- diplatinum silicide (Pt2Si) (space group P63/mmc, hexagonal), at a pressure of 3 GPa: DFT (LDA) density of states N(E) averaged over approximately EF ± 0.2 eV 0.430 states/eV per atom
- Au2Se2Te, sheet: DFT-PBE (remark: doubtful) density of states N(E) averaged over approximately EF ± 0.2 eV 0.587 states/eV per atom
- CoZn (space group P-6m2), +0.75% biaxial strain in the (0001) plane: DFT-r2SCAN density of states N(E) averaged over approximately EF ± 0.2 eV 0.668 states/eV per atom, average electron speed at the Fermi level 4.141 10⁵ m/s, spin polarization near EF -63.13 %, maximum spin magnetic moment on a single atom 1.825 μ_B
- PdHfTe4 (space group P2/m, monoclinic): DFT-PBE density of states N(E) averaged over approximately EF ± 0.2 eV 0.517 states/eV per atom
- TaPbO3 (space group Pm-3m, cubic): DFT-r2SCAN density of states N(E) averaged over approximately EF ± 0.2 eV 0.420 states/eV per atom
- manganese nickel nitride (Mn3NiN) (space group Pm-3m, cubic), -1.5% [001] uniaxial strain: DFT-PBEsol (remark: doubtful) density of states N(E) averaged over approximately EF ± 0.2 eV 1.079 states/eV per atom
- GeSi5C2 (space group Pmm2): DFT-r2SCAN density of states N(E) averaged over approximately EF ± 0.2 eV 0.043 states/eV per atom
- SnAg2Au (space group Fm-3m, cubic): SCAN density of states N(E) averaged over approximately EF ± 0.2 eV 0.269 states/eV per atom, average electron speed at the Fermi level 11.94 10⁵ m/s
- NbTiCrN3 (space group P3m1, trigonal), -3% (0001) biaxial strain: DFT-PBEsol density of states N(E) averaged over approximately EF ± 0.2 eV 0.464 states/eV per atom, spin polarization near EF 9.00 %, maximum spin magnetic moment on a single atom 2.194 μ_B, strain-induced change in total energy 28.38 meV atom⁻¹, mean in-plane normal stress in the tension-positive convention -15.88 GPa
- AlNbC2 (space group P4/mmm, tetragonal): TPSS density of states N(E) averaged over approximately EF ± 0.2 eV 0.231 states/eV per atom, average electron speed at the Fermi level 4.822 10⁵ m/s
- Ta3ZrSi4 (space group Pmm2, orthorhombic), at a pressure of 3 GPa: DFT-PBEsol (remark: doubtful: the cell's symmetry or starting geometry may have kept it from a lower structure) density of states N(E) averaged over approximately EF ± 0.2 eV 0.446 states/eV per atom
- WPt (space group Cmmm), on the lattice of WAl: DFT (LDA) density of states N(E) averaged over approximately EF ± 0.2 eV 0.728 states/eV per atom, average electron speed at the Fermi level 5.056 10⁵ m/s
- GaLiGe (space group P63mc, hexagonal): rSCAN (remark: doubtful) density of states N(E) averaged over approximately EF ± 0.2 eV 0.027 states/eV per atom
- rock-salt ZrN (space group Fm-3m): DFT (LDA) density of states N(E) averaged over approximately EF ± 0.2 eV 0.321 states/eV per atom, average electron speed at the Fermi level 10.51 10⁵ m/s, Hill shear modulus 168.3 GPa, Young's modulus E in the Hill approximation 421.5 GPa, elastic stiffness coefficient c11 623.2 GPa, elastic stiffness coefficient c12 113.9 GPa [lab value: shear modulus 160 GPa, Young's modulus 510 GPa (fcc), C11 471 GPa (rock salt), C12 88 GPa (295 K, neutron scattering)]
- ordered Mg0.75Cd0.25 (space group Pm-3m, cubic), using the Mg3Tm cell parameters: PBE+U density of states N(E) averaged over approximately EF ± 0.2 eV 0.524 states/eV per atom, average electron speed at the Fermi level 10.60 10⁵ m/s, Hill shear modulus 7.02 GPa, Young's modulus E in the Hill approximation 18.09 GPa, elastic stiffness coefficient c11 24.03 GPa, elastic stiffness coefficient c12 9.30 GPa
- Cr3Si-type NiV3, using the V3Pt cell parameters: DFT-PBEsol density of states N(E) averaged over approximately EF ± 0.2 eV 1.452 states/eV per atom, maximum spin magnetic moment on a single atom 0.000 μ_B
- WTaZrN3 (space group P3m1, trigonal), at a pressure of 5 GPa: DFT-PBEsol density of states N(E) averaged over approximately EF ± 0.2 eV 0.425 states/eV per atom
- B2 AgMg: DFT-PBE density of states N(E) averaged over approximately EF ± 0.2 eV 0.288 states/eV per atom, average electron speed at the Fermi level 12.63 10⁵ m/s, Hill shear modulus 28.71 GPa, Young's modulus E in the Hill approximation 74.95 GPa, elastic stiffness coefficient c11 81.16 GPa, elastic stiffness coefficient c12 55.54 GPa [lab value: C11 84 GPa (B2, single crystal, 298 K), C12 56.35 GPa (beta', single crystal, 300 K)]
- Mn2LuCsO6 (space group P-6m2, hexagonal): DFT-PBE density of states N(E) averaged over approximately EF ± 0.2 eV 0.135 states/eV per atom, spin polarization near EF 18.81 %, maximum spin magnetic moment on a single atom 2.664 μ_B
- FePtPdNi (space group Pmmm), -1.5% biaxial strain in the (010) plane: DFT (LDA) density of states N(E) averaged over approximately EF ± 0.2 eV 0.981 states/eV per atom, average electron speed at the Fermi level 2.995 10⁵ m/s, spin polarization near EF -54.93 %, maximum spin magnetic moment on a single atom 3.099 μ_B, strain-induced change in total energy 5.499 meV atom⁻¹, mean in-plane normal stress in the tension-positive convention -4.669 GPa
- CoFe (space group Cmmm), +1% uniaxial strain along [001]: vdW-DF density of states N(E) averaged over approximately EF ± 0.2 eV 0.859 states/eV per atom, average electron speed at the Fermi level 3.576 10⁵ m/s, spin polarization near EF -65.95 %, maximum spin magnetic moment on a single atom 2.564 μ_B [lab value: unstrained Fe0.5Co0.5 (alloy): ordered moment 2.9 μB (for Fe, neutron diffraction)]
- alpha-chromium: DFT-PBE density of states N(E) averaged over approximately EF ± 0.2 eV 0.705 states/eV per atom, average electron speed at the Fermi level 5.142 10⁵ m/s, Hill shear modulus 126.3 GPa, Young's modulus E in the Hill approximation 326.1 GPa, elastic stiffness coefficient c11 490.9 GPa, elastic stiffness coefficient c12 144.8 GPa [lab value: shear modulus 115 GPa (bcc, polycrystal), Young's modulus 279 GPa (293 K), C11 350 GPa (single crystal, 300 K), C12 70.2 GPa (bcc, 300 K)]
- Ni3IrSi4 (space group Pm, monoclinic), +1.5% (010) biaxial strain: DFT (LDA) density of states N(E) averaged over approximately EF ± 0.2 eV 0.273 states/eV per atom
- Hg4SSeTe2 (space group P4/mmm, tetragonal), using the Cd4SSeTe2 cell parameters: DFT-PBE density of states N(E) averaged over approximately EF ± 0.2 eV 0.543 states/eV per atom
- PbSiCSn (space group P3m1, trigonal): DFT-PBE density of states N(E) averaged over approximately EF ± 0.2 eV 0.315 states/eV per atom, average electron speed at the Fermi level 7.661 10⁵ m/s
- CrMoC2 (space group P-3m1, trigonal): DFT-PBE density of states N(E) averaged over approximately EF ± 0.2 eV 0.472 states/eV per atom, average electron speed at the Fermi level 2.936 10⁵ m/s
- half-Heusler SnAuMg (space group F-43m, cubic), +2.4% strain along [110], no Poisson relaxation: PBE+D3 density of states N(E) averaged over approximately EF ± 0.2 eV 0.337 states/eV per atom, average electron speed at the Fermi level 10.08 10⁵ m/s, strain-induced change in total energy 4.671 meV atom⁻¹, stress along the uniaxial loading direction (positive for tension) 2.602 GPa
- CuCs2F6 (space group Fm-3m, cubic), -1% [111] uniaxial strain: vdW-DF-cx density of states N(E) averaged over approximately EF ± 0.2 eV 0.948 states/eV per atom, maximum spin magnetic moment on a single atom 0.000 μ_B
- L12 Ni3Ge: DFT-PBEsol (remark: doubtful) density of states N(E) averaged over approximately EF ± 0.2 eV 0.478 states/eV per atom
- L10 iron platinum, at a pressure of 5 GPa: WC density of states N(E) averaged over approximately EF ± 0.2 eV 0.656 states/eV per atom, average electron speed at the Fermi level 5.133 10⁵ m/s, spin polarization near EF -39.19 %, maximum spin magnetic moment on a single atom 2.967 μ_B [lab value: FePt (P4/mmm): ordered moment 2.8 μB (for Fe, by neutron diffraction, on a bulk sample)]
- Zr2Nb4C3 (space group C2/m, monoclinic), using the Nb4V2C3 cell parameters: DFT-r2SCAN density of states N(E) averaged over approximately EF ± 0.2 eV 0.555 states/eV per atom
- Pb2SbVO6 (space group Amm2), +2% uniaxial strain along [010]: DFT (LDA) density of states N(E) averaged over approximately EF ± 0.2 eV 0.349 states/eV per atom, spin polarization near EF 82.94 %, maximum spin magnetic moment on a single atom 1.245 μ_B